DFT results

orthorhombic WN (tungsten mononitride) [Pnma, no. 62] by PBEsol -> bulk modulus B0 400 GPa; vs experimental value: WN (P-6m2): bulk modulus 342 GPa (powder, hydrostatic volume compression)
tetragonal ordered Mg0.4Hg0.6S [I-4m2, no. 119] by PET-OMAD-S (machine-learned potential) -> bulk modulus B0 57 GPa
hexagonal LuCsTe2 [P63/mmc, no. 194] by HSE06 -> bulk modulus B0 29 GPa
orthorhombic ordered Cd0.6Hg0.4Te [Imm2, no. 44] by Stillinger-Weber (force field) -> bulk modulus B0 42 GPa
orthorhombic Al6Ru5 [Immm, no. 71] by PBEsol -> bulk modulus B0 184 GPa
tetragonal GaAuPdPt [P4mm, no. 99] by r²SCAN -> bulk modulus B0 180 GPa
orthorhombic PbSn3Co2 [Fmm2, no. 42] by r²SCAN -> bulk modulus B0 105 GPa
Fe3Pd4 [C2/m] by PBEsol -> bulk modulus B0 192 GPa
triclinic C17H10N5O8Se4 [P-1, no. 2], on the lattice of C17H10N5O8S4 by rVV10 -> bulk modulus B0 19 GPa
trigonal TiNb2GeC4 [P3m1, no. 156], on the lattice of Nb2TiSiC4 by MACE-MPA-0 (machine-learned potential) -> bulk modulus B0 179 GPa
cubic Ga4Sb3N [Pm-3m, no. 221] by PBEsol -> bulk modulus B0 73 GPa
hexagonal W2Zr [P63/mmc, no. 194], on the lattice of TiW2 by SevenNet-0 (machine-learned potential) -> bulk modulus B0 283 GPa
Au5SnAs2 [Immm] by PBEsol -> bulk modulus B0 115 GPa
trigonal ordered NaTaSe1.5S0.5 [P3m1, no. 156] by PET-OMat-S (machine-learned potential) -> bulk modulus B0 69 GPa
triclinic HgCu2GeSe2Te2 [P1, no. 1] by PET-MAD-S 1.6 (machine-learned potential) -> bulk modulus B0 54 GPa
trigonal BiInRbH [P3m1, no. 156] by SG4 -> bulk modulus B0 19 GPa